With rVV10, we obtain for TiSnPtSe₆ (P312) (P = 1.5 GPa) a computed E_g of 0.00 eV. With HSE06, we obtain for AgAlSn (F4̄3m) (lattice fixed to that of PtAlSn) a computed E_g of 0.00 eV. Calculations on Cd₂ZnSSe₂ (P3m1) with HSE06 yield a computed E_g of 1.63 eV. Calculations on YLuTaAsO₈ (I4̄m2) with HSE06 yield a computed E_g of 5.88 eV. With MS2, we obtain for RhAsSe (P2₁3) (lattice fixed to that of RhAsTe) a computed E_g of 0.90 eV. Calculations on MgZn₂Cd₂Te₅ (P1) with DSH yield a computed E_g of 2.49 eV. Calculations on Ta₂MnRu (Fm3̄m) with PBEsol yield a computed E_g of 0.00 eV. Calculations on Y₃Sc₂GaN₆ (P4/mmm) (lattice fixed to that of Y₃Sc₂InN₆) with optB88-vdW yield a computed E_g of 0.27 eV. With HISS, we obtain for Zn₄O₃S (I4̄2m) (P = 12 GPa) a computed E_g of 3.36 eV. Calculations on InGa₃N₃As (P3m1) with HSE06 yield a computed E_g of 0.00 eV. Calculations on V₅Mg (Cmmm) (lattice fixed to that of V₅Al) with HSE06 yield a computed E_g of 0.00 eV. With HISS, we obtain for titanium nitride (TiN) (P6̄m2) a computed E_g of 0.00 eV. Measurements on TiN (rock-salt (B1), Fm-3m) find a band gap of 0 eV (a metal, no gap). With mTASK, we obtain for Ba2CdO3 (Immm) (on the lattice of Sr2CdO3) a computed E_g of 3.63 eV. With HSE06, we obtain for PbCoCu₂O₄ (P4/mmm) (remark: doubtful: the cells may be in different spin or electronic states, so their differences needn't come from the stated change) a computed E_g of 0.00 eV. With HSE06, we obtain for Mg₅CdO₆ (P3̄m1) (lattice fixed to that of Mg₅ZnO₆) a computed E_g of 4.48 eV. With r2SCAN, we obtain for Nb₂Pd (I4/mcm) (-2.4% equibiaxial strain in (001)) a computed E_g of 0.00 eV. Calculations on AgLu₂AsSe₂ (I4̄m2) with LC-ωPBE yield a computed E_g of 6.70 eV. Calculations on Cu2InGaTe4 (I-42m) with LDA yield a computed E_g of 0.00 eV. Experimentally, Cu2InGaTe4 (alloy, I-42d) has a band gap of 1.27 eV (film, optical absorption). With HSE06, we obtain for SnGe₃Se₂STe (Pm) a computed E_g of 0.90 eV. Calculations on RhNiP (F4̄3m) with OFR2 yield a computed E_g of 0.00 eV. With LDA, we obtain for YScO₄ (Cm) (-1% equibiaxial strain in (010)) a computed E_g of 3.47 eV. With MS-PBEl, we obtain for Sn₂Si₂CGe₃ (Amm2) (P = 8 GPa) a computed E_g of 0.00 eV. With r2SCAN, we obtain for In₂Ga₃As₄P (Cm) a computed E_g of 0.59 eV. With r2SCAN, we obtain for Ag2HgSnS2Te2 (C2) (remark: doubtful: the gap is so narrow that the bands may be crossed or inverted) a computed E_g of 0.14 eV. Calculations on B2 VRu (ε_[111] = +4.5%, uniaxial) with HSE06 yield a computed E_g of 0.00 eV. When unstrained VRu (CsCl type, Pm-3m) is measured, the band gap is 0 eV (a metal, no gap). With mBEEF, we obtain for LaAuSeTe (R3̄m) a computed E_g of 0.00 eV. Calculations on In2Si2O7 (C2/m) (+2% uniaxial strain along [001]) with DD-PBE0 (remark: doubtful: the step to a band edge, which was taken from another method's bands, may not hold here) yield a computed E_g of 6.18 eV. With HSE06, we obtain for BaAg₂F₈ (I422) a computed E_g of 3.81 eV. With DD-RSH-CAM, we obtain for RbKCa₂As₂ (P4mm) a computed E_g of 2.23 eV. With HSE06, we obtain for WPd₆Zn (P4/mmm) a computed E_g of 0.00 eV. Calculations on GeSi₆C (P3m1) with r2SCAN yield a computed E_g of 0.00 eV. With r2SCAN+rVV10, we obtain for BiSbSe₂Te (P2₁/m) a computed E_g of 0.68 eV. In the lab, BiSbSe2Te (alloy, R-3m) shows a band gap of 0.16 eV (300 K, onset of infrared transmittance).